HfSnS₂Se₂ (space group P3m1) was studied in r2SCAN+rVV10 (remark: doubtful: it includes the strain energy of another functional's geometry), where its formation energy equals -1.10 eV/atom.
Within Tersoff (force field), GeSi3 (space group Cmcm) (+4.5% uniaxial strain along [001], other dimensions held) is found to have an elastic strain energy of 21.71 meV atom⁻¹ and a σ_uniaxial (tensile > 0) of 7.294 GPa.
Within GGA-PBEsol, CoNi3Ge2Si2 (space group P4mm) is found to have a formation energy of -0.39 eV/atom.
Within WC, ZnPtZr₄ (space group C2/m) (+3% uniaxial deformation along [100]) is found to have a calculated band gap E_g of 0.00 eV.
D03 Fe₃Si was studied in r²SCAN (remark: doubtful), where its average volume per atom equals 11.1 Å³/atom. In the lab, it shows a volume of 11.24 Å³/atom (diffraction).
Within LDA, Al₂Ga₂InSb₅ (space group Imm2) is found to have a calculated E_g^dir of 0.168 eV.
ordered ZnS₀.₅Se₀.₅ (space group R3m) was studied in HSE06@PBE, where its calculated E_g^dir equals 2.590 eV.
Within r²SCAN, anti-CdCl2-type Cs₂O (under biaxial strain of -1.5% in the (0001) plane) (remark: without LO-TO splitting) is found to have a highest Γ-point phonon frequency of 292 cm⁻¹.
AlIn₅P₆ (space group Pm) (under biaxial strain of -0.5% in the (001) plane) was studied in GGA-PBE, where its elastic strain energy equals 0.561 meV atom⁻¹ and its mean in-plane stress (negative in compression) equals -0.692 GPa.
CrS2 (space group P-3m1) was studied in LDA, where its net magnetic moment μ equals 0.68 μB/atom.
Within GGA-PBEsol, ZnPdPtCo (space group Pmm2) (under biaxial strain of -1% in the (100) plane) is found to have a net magnetic moment μ of 0.58 μB/atom.
ordered Li₉Sn₂.₅Si₁.₅ (space group P3m1) was studied in GGA-PBEsol (remark: doubtful: it includes the strain energy of another functional's geometry), where its formation energy equals -0.33 eV/atom.
Within GGA-PBEsol, ordered RuGe₀.₂₅Si₀.₇₅ (space group R3) (under biaxial strain of -1% in the (0001) plane) is found to have an out-of-plane strain ε_⊥ for the (0001) orientation of 0.677 %.
Within GGA-PBE, Bi₅Sb₃ (space group R3m) (+0.8% uniaxial deformation along [112̄0]) is found to have an elastic strain energy of 0.265 meV atom⁻¹ and a σ_uniaxial (tensile > 0) of 0.396 GPa.
Within GFN1-xTB (tight binding), ordered Hf₀.₂₅Ti₀.₇₅O₂ (space group Pm) (under biaxial strain of -1% in the (001) plane) (remark: doubtful: it relaxed to a cell whose proportions differ from the given one's by over 8%) is found to have a calculated E_g^dir of 2.090 eV.
Within GGA-PBE, Co₂PI (space group P6̄m2) (under 10 GPa pressure) is found to have a (V − V_0)/V_0 of -7.743 %.
rutile SnO₂ was studied in LDA, where its formation energy equals -1.91 eV/atom. When SnO2 (P42/mnm) is measured, the formation enthalpy is -580.7 kJ/mol, or -2.006 eV/atom (tetragonal, 298 K).
MoBi₂O₆ (space group Cmce) (under 4 GPa pressure) was studied in GGA-PBEsol, where its unit cell dimension a equals 5.314 Å, its unit-cell parameter b equals 16.09 Å, its cell length c equals 5.375 Å, its mass per unit volume equals 8.817 g cm⁻³, its average nearest-neighbor distance equals 2.048 Å and its distance from molybdenum to the closest atom in its first coordination shell equals 1.867 Å. Experimentally, MoBi2O6 (γ, Pca21) at ambient pressure has a density of 8.26 g/cm³ (observed density).
Within HSE06, B₆P (space group R3̄m) (+1% strain along [0001], no Poisson relaxation) is found to have a calculated band gap E_g of 3.21 eV. As measured, unstrained B6P (boron carbide type, R-3m) has a band gap of 3.3 eV (300 K, indirect, E perpendicular to c, optical absorption).
Within r²SCAN, Hf₄Bi₂LiNaO₁₂ (space group Pm) is found to have an average volume per atom of 12.8 Å³/atom.
A 2D slab of Sn₂CO₂ (biaxial strain ε_∥ = +6%) was studied in MACE-MPA-0+D3(BJ) (machine-learned potential), where its lowest ω_opt(Γ) (< 0 if imaginary) equals 103.3 cm⁻¹.
BiTh (space group Pm3̄m) was studied in PET-OMat-S (machine-learned potential), where its average volume per atom equals 30.7 Å³/atom.
Within GGA-PBEsol, permingeatite (Cu₃SbSe₄) (ε_biax = +3% in the (001) plane, all other strains zero) is found to have a calculated band gap E_g of 0.00 eV. When unstrained Cu3SbSe4 (I-42m) is measured, the band gap is 0.31 eV (298 K).
A 2D slab of WSSe (biaxial strain ε_∥ = +0.5%) was studied in GGA-PBEsol, where its ionisation energy equals 5.40 eV.
Pt4SiHf3 (space group Pm) was studied in PET-MAD-S 1.6 (machine-learned potential), where its average volume per atom equals 17.7 Å³/atom.
Zr₃GeO₈ (space group I4̄2m) was studied in HSE06@PBE, where its calculated band gap E_g equals 6.09 eV.
ordered Zn₀.₅Cd₀.₅O (space group P4/mmm) (under 12 GPa pressure) was studied in GGA-PBEsol, where its average volume per atom equals 10.9 Å³/atom.
MnP-type FeAs (space group Pnma) was studied in r2SCAN+rVV10, where its net magnetic moment μ equals 0.00 μB/atom.
Within MACE-MPA-0 (machine-learned potential), NbTaVC₃ (space group P3m1) is found to have a bulk elastic modulus of 317 GPa.
GaBS₂ (space group P6̄m2) was studied in LDA, where its lowest ω_opt(Γ) (< 0 if imaginary) equals 30.12 cm⁻¹.
Within GGA-PBE, Ag (space group Fm-3m) is found to have an average volume per atom of 17.8 Å³/atom. Measurements on it find a volume of 16.87 Å³/atom (diffraction).
Ba2ScNbO6 (space group P4/mmm) (+3% uniaxial strain along [110], other dimensions held) was studied in r²SCAN, where its average nearest-neighbor distance equals 2.192 Å, its distance from scandium to the closest atom in its first coordination shell equals 2.089 Å and its maximum first-shell Sc–neighbour separation r_max equals 2.217 Å.